Calculated properties

## tetragonal CaIn2As (calcium indium arsenide) (P4/mmm, no. 123)
DFT-PBEsol results
compression modulus: 46 GPa

## orthorhombic intermetallic NbCoNi (Cmcm, no. 63)
HISS results
D(E) averaged from about 0.2 eV below to about 0.2 eV above E_F: 0.371 states/eV per atom
G_Hill: 97.58 GPa
Hill-averaged Young's modulus: 259.1 GPa
VRH Poisson's ratio: 0.327
polycrystalline longitudinal elastic wave velocity v_l: 6.388 km s⁻¹
transverse wave speed c_T in a polycrystalline solid: 3.236 km s⁻¹

## tetragonal PbPtO4 (lead platinum oxide) (I4_1md, no. 109)
B3PW91 results
calculated minimum direct energy gap: 2.344 eV

## PdNi6Co3Sn2 (P-3m1), on the lattice of PdNi6Au3Sn2
DFT-r2SCAN results
D(E) averaged from about 0.4 eV below to about 0.4 eV above E_F: 0.884 states/eV per atom
spin polarization P close to the Fermi level: -46.45 %
maximum local spin moment: 2.133 Bohr magnetons

## Mg2Sc2Mn (I4/mmm)
DFT (LDA) results
D(E) averaged from about 0.2 eV below to about 0.2 eV above E_F: 0.823 states/eV per atom
spin polarization P close to the Fermi level: -39.15 %
maximum local spin moment: 0.875 Bohr magnetons

## tetragonal intermetallic Cu5Au2Al (I4/mmm, no. 139), in the unit cell of Cu5Zn2Al
DFT-r2SCAN results
D(E) averaged from about 0.2 eV below to about 0.2 eV above E_F: 0.263 states/eV per atom
G_Hill: 63.74 GPa
Hill-averaged Young's modulus: 175.4 GPa
second-order elastic constant C11: 304.0 GPa
second-order elastic constant C12: 220.4 GPa
second-order elastic constant C13: 217.1 GPa

## tetragonal ordered Sr0.2Ca0.8Ag (P4/mmm, no. 123), under biaxial strain of +1% in the (001) plane
r2SCAN+SOC results
D(E) averaged from about 0.2 eV below to about 0.2 eV above E_F: 0.679 states/eV per atom

## monoclinic Cr3AgSe8 (chromium silver selenide) (C2/m, no. 12), FM spin arrangement
DFT-r2SCAN results
lattice parameter a: 10.61 Å
unit-cell edge length b: 7.057 Å
cell length c: 7.649 Å
density ρ: 5.196 g/cm^3
average nearest-neighbor distance: 2.295 Å
interaxial angle β in the conventional cell: 91.38 degrees

## trigonal AlBGa4N6 (P3m1, no. 156)
DFT-r2SCAN results
density ρ: 5.347 g/cm^3
average nearest-neighbor distance: 1.832 Å
lattice parameter a: 3.085 Å
cell length c: 15.10 Å
average distance from the N site to its first coordination shell: 1.886 Å

## 2H-tungsten ditelluride, pressure: 2 GPa
LAK results
threshold energy for strong absorption (10 per micrometer): 1.538 eV
optical reflectance for 589 nm light: 41.15 %
refractive index n (λ = 589 nm): 4.304
extinction coefficient k at 589 nm: 1.058
refractive index n (λ = 193 nm): 1.567
extinction coefficient k at 193 nm: 2.358

## rhombohedral Al2PbZrO6 (aluminum lead zirconium oxide) (R3, no. 146), R3 configuration, 50% heteroatomic pairs
DFT-HSE06 results
calculated VBM–CBM gap: 3.3 eV

## Ca2Ag7AuP4 (Pm), +1.2% biaxial strain in the (001) plane
DFT (LDA) results
D(E) averaged from about 0.4 eV below to about 0.4 eV above E_F: 0.179 states/eV per atom

## tetragonal intermetallic V4TaIr5 (P4/mmm, no. 123), in the unit cell of V4CrIr5
optB88-vdW results
calculated VBM–CBM gap: 0.0 eV

## orthorhombic intermetallic CoPd (Pmma, no. 51), under biaxial strain of +3% in the (001) plane
PBEsol+DMFT results
remark: doubtful: the run may have ended in a false, metastable or unconverged electronic or spin state
maximum long-time d-shell magnetic moment in the paramagnetic phase: 1.738 Bohr magnetons
m*/m_band: 4.763

## rock-salt mercury selenide
DFT-HSE06 results
calculated VBM–CBM gap: 0.0 eV
measured: HgSe (F-43m): band gap 0.0 eV (zero-gap material)

## orthorhombic intermetallic TaRu3 (Pmm2, no. 25)
MS-PBEl results
E_f: -0.1 eV/atom

## Sn3Ge3Cl16 (P1), +1.5% uniaxial strain along [100]
DFT-HSE06 results
calculated VBM–CBM gap: 2.5 eV

## trigonal ordered ZrSe0.5S0.5 (P-3m1, no. 164)
MACE-MPA-0 (machine-learned potential) results
min. optical phonon freq. at Γ (imag. as negative): 50.21 cm-1

## NaRuO3 (R-3c)
DFT-r2SCAN results
remark: not the ground state; doubtful
maximum local spin moment: 1.366 Bohr magnetons

## rhombohedral Al6O (aluminum oxide) (R-3m, no. 166), in the unit cell of Ga6O
DFT-r2SCAN results
remark: without LO-TO splitting
highest optical phonon frequency at Γ: 698 cm-1

## trigonal AlAs2In5P4 (P3m1, no. 156), under biaxial strain of +1% in the (11-20) plane
SevenNet-0+D3(BJ) (machine-learned potential) results
atomic volume: 26 Å^3/atom

## monoclinic intermetallic Mo5Ru3Ni2 (Cm, no. 8), pressure: 10 GPa
DFT-HSE06 results
calculated VBM–CBM gap: 0.0 eV

## orthorhombic intermetallic Sr4AuZn3 (Pmm2, no. 25), under biaxial strain of -1% in the (001) plane
DFT-r2SCAN results
atomic volume: 31 Å^3/atom

## YSi2 (C2/m)
DFT (LDA) results
E_f: -0.6 eV/atom

## tetragonal intermetallic RuSn2 (I4/mcm, no. 140), uniaxial [100] strain of -0.8%
DFT-r2SCAN results
atomic volume: 20 Å^3/atom
measured: unstrained RuSn2 (I4/mcm): volume 19.37 Å³/atom (diffraction)

## Ba2AuN (Cmcm), +2% biaxial strain in the (001) plane
vdW-DF-cx results
calculated VBM–CBM gap: 0.0 eV

## rhombohedral Al5AsP2Sb2 (R3m, no. 160), R3m configuration, 21% heteroatomic pairs
DFT-r2SCAN results
electron effective mass m*: 0.38 mₑ

## orthorhombic GeMnO2 (Cmc2_1, no. 36)
r2SCAN+rVV10 results
largest Ge–ligand distance in the first coordination shell: 1.902 Å

## monoclinic K3AlP2 (potassium aluminum phosphide) (C2/c, no. 15)
DFT-r2SCAN results
atomic volume: 37 Å^3/atom
measured: K3AlP2 (P-1): volume 29.67 Å³/atom (diffraction)

## tetragonal intermetallic TiMnIrRu (P4/nmm, no. 129)
DFT-r2SCAN results
density ρ: 11.51 g/cm^3
average nearest-neighbor distance: 2.643 Å

## cubic IrSb (iridium antimonide) (F-43m, no. 216)
DFT-r2SCAN results
E_f: 0.2 eV/atom

## rhombohedral N3P5Pb4 (R3, no. 146)
DFT-HSE06 results
calculated VBM–CBM gap: 0.0 eV